## cubic barium zirconate (Pm-3m, cubic)
r²SCAN+rVV10 results
remark: the highest polar mode's
transverse optical phonon frequency at the Γ point: 508 cm⁻¹

## celestine (SrSO4) (Pnma)
HSEsol results
calculated direct band gap: 8.23 eV

## eta-TiNi3 (P63/mmc, hexagonal)
BEEF-vdW results
atomic volume: 11.9 A^3/atom
measured: volume 11.67 Å³/atom (diffraction)

## stannite Cu2CdSnSe4 (I-42m)
LAK results
cell parameter a: 5.965 Å
c-axis length: 11.694 Å
measured: a = 5.826 Å (tetragonal)

## cubic bismuth silicon oxide (I23, cubic)
DFT-PBE results
formation energy from the elements: -1.35 eV atom⁻¹

## monoclinic Pb2VO2(SeO3)2Cl (P21, monoclinic)
DFT-PBE results
lattice parameter b: 5.370 Å
c-axis length: 11.012 Å
β: 112.49 °
measured: a = 8.333, b = 5.317, c = 10.71 Å (single crystal, 293 K, single-crystal X-ray diffraction, on the paper's own axes)

## calomel (mercurous chloride), structure from r2SCAN with the rVV10 vdW correction
HISS results
calculated band gap Eg: 3.74 eV
measured: band gap 3.5 eV

## FeSiO3 (Pbca)
r²SCANh results
polycrystalline shear modulus G: 55.2 GPa
E_iso: 138 GPa
Poisson's ratio of a randomly oriented polycrystal: 0.251
single-crystal elastic constant C11: 154 GPa
single-crystal elastic constant C12: 63.5 GPa
single-crystal elastic constant C13: 36.4 GPa
measured: shear modulus 52 GPa (ferrosilite (orthorhombic pyroxene), single crystal, 298 K, isotropic average), Poisson's ratio 0.28 (295 K, Voigt-Reuss-Hill average of measured elastic constants)

## pyrite cobalt disulfide
r²SCAN+rVV10 results
polycrystalline shear modulus G: 70.8 GPa
E_iso: 178 GPa
Poisson's ratio of a randomly oriented polycrystal: 0.258
single-crystal elastic constant C11: 202 GPa
single-crystal elastic constant C12: 83.1 GPa
single-crystal elastic constant C13: 83.1 GPa

## C16 Zr2Ni
DFT-PBEsol results
speed of sound for longitudinal waves: 4.63 km s⁻¹
transverse elastic wave velocity: 1.79 km s⁻¹
characteristic Debye temperature Θ: 227 K
measured: longitudinal speed of sound 4.3 km/s (tetragonal CuAl2-type, 300 K, ultrasonic sound velocity), transverse speed of sound 1.801 km/s (tetragonal CuAl2-type, 300 K, ultrasonic sound velocity), Debye temperature 228 K (polycrystal, 295 K, from elastic constants, from measured room-temperature speeds of sound)

## orthorhombic lithium metagermanate (Cmc21, orthorhombic)
optB86b-vdW results
remark: without LO-TO splitting
top zone-centre optical mode: 782 cm⁻¹

## zircon-type thulium phosphate
B3LYP results
top Γ-point phonon frequency ν_max with the long-range dipole-dipole (LO-TO) correction: 1185 cm⁻¹

## monoclinic Na6Si3OS8 (P21/c, monoclinic)
HSE06+D3 results
calculated band gap Eg: 4.86 eV
measured: Na6Si3OS8 (monoclinic): band gap 3.57 eV

## beta-lead dioxide, based on the r2SCAN crystal structure
RPA results
E_coh: 3.58 eV atom⁻¹
measured: cohesive energy 970.7 kJ/mol (298.15 K, atomisation enthalpy at 298 K)

## hedenbergite (CaFeSi2O6)
r²SCAN+rVV10 results
bulk modulus: 125 GPa
measured: bulk modulus 117 GPa (hedenbergite, single crystal, 298 K, X-ray diffraction)

## tetragonal RhSn2 (I4/mcm, tetragonal)
BEEF-vdW results
atomic volume: 20.6 A^3/atom
measured: volume 19.25 Å³/atom (diffraction)

## orthorhombic Ruddlesden–Popper La4310 (Cmce, orthorhombic)
optB86b-vdW results
atomic volume: 12.0 A^3/atom
measured: volume 12.16 Å³/atom (diffraction)

## hexagonal lanthanum oxide (P-3m1, trigonal)
revTPSS results
calculated direct band gap: 4.00 eV
measured: La2O3 (C-form, Ia-3): optical gap 5.6 eV (film, onset of strong absorption, UV absorption edge)

## H4B2O4 (P21/c)
BLYP results
remark: it relaxed far from the starting structure
atomic volume: 24.3 A^3/atom
measured: volume 8.98 Å³/atom (273 K, diffraction)

## MnB4 (P21/c)
revTPSS results
net magnetic moment μ: 0.00 μ_B/atom

## monoclinic Bi2CdS4 (C2/m, monoclinic)
rev-vdW-DF2 results
atomic volume: 24.6 A^3/atom

## brownmillerite-type dicalcium ferrite
LAK results
Fe spin moment: 3.85 μ_B
measured: ordered moment 4.5 μB (for Fe, 4.2 K)

## inverse spinel iron(II,III) oxide
BEEF-vdW results
formation energy from the elements: -1.32 eV atom⁻¹
measured: formation enthalpy -1118.4 kJ/mol (magnetite, 298.15 K)

## B19 TiPt (Pmma, orthorhombic)
DFT-PBE results
c-axis length: 4.881 Å
measured: c = 4.84 Å (powder, X-ray diffraction, on the paper's own axes)

## tetragonal diiron boride
r²SCAN+D4 results
net magnetic moment μ: 1.53 μ_B/atom
measured: net moment 1.27 μB/atom (at a low temperature, by magnetometry, on a single crystal)

## Be4B (P4/nmm)
SCAN results
single-crystal elastic constant C33: 315 GPa
single-crystal elastic constant C44: 177 GPa
single-crystal elastic constant C66: 113 GPa

## orthorhombic indium vanadate
r²SCAN+D4 results
polycrystalline shear modulus G: 45.5 GPa
E_iso: 116 GPa
Poisson's ratio of a randomly oriented polycrystal: 0.280
single-crystal elastic constant C11: 219 GPa
single-crystal elastic constant C12: 69.6 GPa
single-crystal elastic constant C13: 79.1 GPa

## CeWO4Cl (Pc)
r²SCAN+rVV10 results
E_coh: 6.52 eV atom⁻¹

## CuCrO2 (R-3m)
PBEsol+U, on the crystal relaxed again in that results
remark: the highest of several in any direction
zone-center LO phonon frequency: 755 cm⁻¹

## cementite (Fe3C) (Pnma)
r²SCANh results
formation energy from the elements: 0.23 eV atom⁻¹
measured: formation enthalpy 25.2 kJ/mol (298 K)

## monoclinic Nb3Se5Cl7 (P21/m, monoclinic), structure from r2SCAN with the rVV10 vdW correction
HISS results
calculated direct band gap: 2.45 eV
measured: band gap 1.49 eV (monoclinic, 300 K)

## trigonal lithium hexafluorozirconate (P-31m, trigonal)
DFT-PBE results
remark: the highest polar mode's
transverse optical phonon frequency at the Γ point: 471 cm⁻¹